AgF2, (010) film, about 11 Å thick by DFT (LDA) -> work function φ 7.37 eV
hexagonal Sn2Al3RhSc3 [P-62m, no. 189], (10-10) face, 6.0 Å thick film by r²SCAN+D3(BJ)+SOC -> work function φ 3.88 eV
wurtzite manganese monotelluride, (11-20) face, 8.9 Å thick film by optB86b-vdW (remark: not the ground state) -> work function φ 4.79 eV; vs lab value: MnTe (P63mc): work function 4.2 eV (film, UPS)
tetragonal Al4CuNi5 [P4/mmm, no. 123], (110) face, 8.1 Å thick film by SOGGA -> work function φ 4.78 eV
tetragonal NiRh8 [I4/mmm, no. 139], (110) face, 11.3 Å thick film by DFT-PBEsol -> work function φ 5.24 eV
tetragonal InPd2Hf [P4/mmm, no. 123], (110) face, 9.5 Å thick film by DFT-HSE06 -> work function φ 4.24 eV
monoclinic TaZr2Se5Te [Cm, no. 8], isolated sheet, layer number N = 1 by HSE06+D3(BJ) (remark: doubtful) -> work function φ 4.97 eV
ZrTeS4, substitutional Br on the S site (next to 2 Te and 1 Zr) in a sheet, 1 in every 48 substituted by DFT-PBEsol -> work function φ 4.76 eV